Q: What does HSE06 give for clinopyroxene MgGeO3?
A: The calculated bandgap is 4.6 eV.
Experiment gives MgGeO3 (Pbca) an optical gap of 5.68 eV (polycrystal, 295 K, diffuse reflectance).